r²SCAN+D3 run on CsBa2SnS4Cl (P21/c) finished: a-axis lattice constant = 9.988 Å, unit-cell edge length b = 8.840 Å, cell parameter along the c axis = 12.561 Å, interaxial angle β = 90.78 °
revPBE+D3 run on EuB6 (Pm-3m, no. 221) finished: shear modulus of a randomly oriented polycrystal = 111 GPa, Young's modulus (isotropic average) = 271 GPa, effective isotropic Poisson ratio = 0.215, C11 = 458 GPa, C12 = 8.5 GPa, C13 = 8.5 GPa; vs measured: C11 415 GPa (single crystal, 200 K, ultrasonic), C12 42 GPa (single crystal, 200 K, ultrasonic)
DFT-PBE run on ErPO4 (I4_1/amd, no. 141) finished: volume = 12 Å^3/atom; vs measured: volume 11.73 Å³/atom (diffraction)
BEEF-vdW run on pyrite CoS2 finished: incompressibility = 107 GPa; vs measured: bulk modulus 94 GPa (X-ray diffraction in a diamond anvil cell)
vdW-DF3-opt2 run on Fe3Al2Si4 (Cmcm) finished: a-axis lattice constant = 3.638 Å, unit-cell edge length b = 12.175 Å, cell parameter along the c axis = 10.044 Å; vs measured: a = 3.669, b = 12.385, c = 10.147 Å (293 K, diffraction, on the paper's own axes)
r²SCAN+rVV10 run on 3R-LaCuO2 (remark: the highest of several in any direction) finished: zone-centre longitudinal optic mode frequency = 707 cm⁻¹
DFT-PBEsol run on rhombohedral B4C (R-3m) finished: incompressibility = 233 GPa; vs measured: bulk modulus 254 GPa (rhombohedral, 298 K)
revPBE run on tiemannite (HgSe) finished: shear modulus of a randomly oriented polycrystal = 13.9 GPa, Young's modulus (isotropic average) = 37.0 GPa, effective isotropic Poisson ratio = 0.336, C11 = 47.5 GPa, C12 = 32.5 GPa, C13 = 32.5 GPa; vs measured: shear modulus 14.8 GPa (isotropic average of measured elastic constants), Poisson's ratio 0.361 (isotropic average of measured elastic constants), C11 69 GPa (0 K, 10 MHz ultrasonic pulse-echo), C12 43.1 GPa (at 300 K, by pulse-echo sound-velocity measurements)
optB86b-vdW run on CeRh3 (Pm-3m, no. 221) finished: volume = 16 Å^3/atom; vs measured: volume 16.28 Å³/atom (diffraction)
optB86b-vdW run on NaYbP2S6 (P-1) finished: E_f = -0.9 eV/atom
HSE06+D3 run on Mn4Nb2O9 (P-3c1, no. 165) (remark: D3 may have made this false) finished: calculated smallest direct gap = 3.54 eV
B3LYP run on KVO3 (Pbcm, no. 57) finished: volume = 17 Å^3/atom; vs measured: volume 15.87 Å³/atom (diffraction)